{"compound": "Sc₃BiO₄Se₂", "space_group": "Amm2", "method": "DFT (LDA)", "calculated band gap [eV]": 0.82}
{"compound": "W₂Se₃S", "space_group": "Cm", "system": "ultrathin sheet, 1-layer-thick film", "method": "DFT (LDA)", "electron affinity [eV]": 3.86}
{"compound": "spinel disodium molybdate", "method": "HSE03", "calculated widest gap near the Fermi level [eV]": 5.702, "calculated gap between filled and empty levels [eV]": 5.702, "expt.": "optical gap 4.57 eV (absorption edge from [F(R)hv]^2 plot, UV-Vis diffuse reflectance)"}
{"compound": "Rb₂ClF", "space_group": "P4/mmm", "method": "DFT-PBEsol", "remark": "doubtful: the cell and its end members may not have kept one structure", "energy of mixing from RbF and RbCl in the Fm-3m structure [meV/atom]": 95.81}
{"compound": "AlIn₅P₂As₃Sb", "space_group": "P1", "method": "PET-MAD-S 1.6 (machine-learned potential)", "volume [Å³ per atom]": 27.5}
{"compound": "(11-20) Zn₂SSe surface", "space_group": "P3m1", "system": "5.8-Å-thick slab", "method": "DFT-PBE", "ionization potential [eV]": 6.03}
{"compound": "Sr₂ZrSnO₆", "space_group": "I4/m", "method": "DFT-PBEsol", "volume [Å³ per atom]": 13.5}
{"compound": "In₂Ga₂P₃As", "space_group": "Amm2", "method": "DFT-PBEsol", "lattice constant a [Å]": 4.033, "lattice constant b [Å]": 8.041, "lattice constant c [Å]": 11.49, "density [g/cm³]": 4.787, "mean distance to the nearest neighbour [Å]": 2.430, "mean distance from In to its 4 nearest neighbours [Å]": 2.544}
{"compound": "3R-gallium monoselenide", "method": "DFT (LDA)", "calculated widest gap near the Fermi level [eV]": 0.533, "calculated gap between filled and empty levels [eV]": 0.533, "expt.": "band gap 2.1 eV (Photoluminescence)"}
{"compound": "(111) Pt₃Cd surface", "space_group": "Pm-3m", "system": "9.2-Å-thick slab", "method": "DFT-PBEsol", "work function [eV]": 5.13}
{"compound": "InGa₃Se₂S₂", "space_group": "P3m1", "system": "As_{Se} defect (site 2 of 2), sublattice concentration 1/8", "method": "DFT (LDA)", "calculated gap between filled and empty levels [eV]": 0.000}
{"compound": "wurtzite gallium monophosphide", "method": "DFT-r2SCAN", "remark": "doubtful: it includes the strain energy of another functional's geometry", "formation energy [eV per atom]": -0.49, "expt.": "GaP (F-43m): formation enthalpy -101 kJ/mol, or -0.523 eV/atom"}
{"compound": "B20 manganese silicide", "method": "DFT (LDA)", "net magnetic moment [μB per atom]": 0.34, "expt.": "saturation moment per atom 0.2 μB (B20, spontaneous moment per Mn; helimagnetic in zero field)"}
{"compound": "GeSi2O6", "space_group": "C2", "system": "Al substituting for Si, 1 in 8", "method": "DFT-PBEsol", "substitution energy [eV]": 2.74}
{"compound": "(11-20) HfTiTaN₃ surface", "space_group": "P3m1", "system": "9.2-Å-thick slab", "method": "DFT (LDA)", "surface energy [J/m²]": 2.93}
{"compound": "(110) triiron silicide surface", "space_group": "Fm-3m", "system": "7.9-Å-thick slab", "method": "DFT-PBE", "mean distance to the nearest neighbour [Å]": 2.413, "distance between the film's outermost nuclei [Å]": 6.056, "shortest distance between two atoms [Å]": 2.403}
{"compound": "Ni₄GeSi₃", "space_group": "Pmm2", "system": "As_{Si} defect (next to 6 Ni and 4 Si), dopant: As, 8.33%", "method": "DFT (LDA)", "density of states within about 0.4 eV of the Fermi level [states/eV per atom]": 0.354}
{"compound": "Ag₂ReTcO₈", "space_group": "I-4", "system": "V_{Ag}⁰ defect (site 1 of 2), supercell size: 24 atoms", "method": "SCAN", "net spin moment of the cell [μB]": 1, "largest spin moment on one atom [μB]": 0.243}
{"compound": "(100) TiW₂ surface", "space_group": "Fmmm", "system": "7.9-Å-thick slab", "method": "r2SCAN+rVV10", "work function [eV]": 4.11}
{"compound": "Ba₂HgBi₂", "space_group": "Ibam", "method": "PBE+D3", "formation energy [eV per atom]": -0.73}
{"compound": "(100) HfTiCu₂Ge₂ surface", "space_group": "I4mm", "system": "5.5-Å-thick slab", "method": "DFT-PBEsol", "mean distance to the nearest neighbour [Å]": 2.517, "distance between the film's outermost nuclei [Å]": 3.975, "shortest distance between two atoms [Å]": 2.463}
{"compound": "(10-10) Hf₃CN₂ surface", "space_group": "P6₃22", "system": "4.7-Å-thick slab", "method": "DFT-r2SCAN", "remark": "doubtful: it includes the strain energy of another functional's geometry", "surface energy [J/m²]": 3.26}
{"compound": "(100) TaNO surface", "space_group": "C2/m", "system": "18.6-Å-thick slab", "method": "MS2", "electron affinity [eV]": 4.59}
{"compound": "(010) gold sesquioxide surface", "space_group": "Fdd2", "system": "12.8-Å-thick slab", "method": "HSE06@PBE", "electron affinity [eV]": 6.21}
{"compound": "(010) HfZrN₂ surface", "space_group": "C2/m", "system": "4.8-Å-thick slab", "method": "DFT-PBE", "work function [eV]": 3.45}
{"compound": "(11-20) SrCd₂Sb₂ surface", "space_group": "P-3m1", "system": "7.2-Å-thick slab", "method": "DFT-PBE", "mean distance to the nearest neighbour [Å]": 2.971, "distance between the film's outermost nuclei [Å]": 5.244, "shortest distance between two atoms [Å]": 2.877}
{"compound": "MnCo₂Pd", "space_group": "P4mm", "method": "DFT-PBE", "density of states within about 0.2 eV of the Fermi level [states/eV per atom]": 0.732, "mean Fermi velocity [10⁵ m/s]": 3.044, "spin polarisation near the Fermi level [%]": -51.40, "largest spin moment on one atom [μB]": 3.499}
{"compound": "WMoO₆", "space_group": "Pmc2₁", "method": "rev-vdW-DF2", "mean electron effective mass [electron masses]": 0.80}
{"compound": "(110) LiAg₂Cd surface", "space_group": "Fm-3m", "system": "4.6-Å-thick slab", "method": "DFT-PBEsol", "work function [eV]": 3.77}
{"compound": "Pb₅SSe₂Te₂", "space_group": "R3m", "method": "MACE-MPA-0 (machine-learned potential)", "lowest optical phonon at the zone centre (negative if imaginary) [cm⁻¹]": 21.14}
{"compound": "AgCuAl₄", "space_group": "Cmme", "method": "DFT-r2SCAN", "density of states within about 0.4 eV of the Fermi level [states/eV per atom]": 0.306}
{"compound": "MgZn₄S₅", "space_group": "R3m", "system": "P_{S} defect (site 2 of 5), dopant: P, 6.67%", "method": "WC", "net spin moment of the cell [μB]": 1, "largest spin moment on one atom [μB]": 0.590}